{"formula": "MoPt2", "sg": "Immm", "observed": "volume 14.77 Å³/atom (diffraction)", "xc": "DFT-r2SCAN", "volume [Å³ per atom]": 15.1}
{"formula": "Hg2Mg3STe2Se2", "sg": "Pm", "xc": "DFT-PBEsol", "volume [Å³ per atom]": 29.1}
{"formula": "TaNb2Mo2Si10", "sg": "Fmmm", "xc": "DFT-r2SCAN", "lattice constant a [Å]": 4.597, "lattice constant b [Å]": 8.023, "lattice constant c [Å]": 22.93, "density [g/cm³]": 6.592, "mean distance to the nearest neighbour [Å]": 2.640, "shortest distance between two atoms [Å]": 2.634}
{"formula": "CuPS", "sg": "Pnma", "case": "(010) surface, 8.8 Å film", "xc": "r²SCAN+rVV10", "density of states within about 0.2 eV of the Fermi level [states/eV per atom]": 0.351}
{"formula": "SrMg4Pd2", "sg": "P42/mnm, #136", "case": "neutral Mg antisite on the Pd site, 28-atom supercell, elemental reference states", "xc": "SG4", "remark": "doubtful: it includes the strain energy of another functional's geometry", "formation energy [eV]": 1.64}
{"formula": "HfV2O6", "sg": "C2/m, #12", "xc": "AM05", "remark": "doubtful: it includes the strain energy of another functional's geometry", "formation energy [eV per atom]": -2.72}
{"formula": "Sc2InSi2", "sg": "P4/mbm, #127", "xc": "DFT-HSE06", "computed band gap [eV]": 0.00}
{"formula": "SnZnSe2", "sg": "P63mc, #186", "xc": "SevenNet-l3i5+D3(BJ) (machine-learned potential)", "formation energy [eV per atom]": -0.37}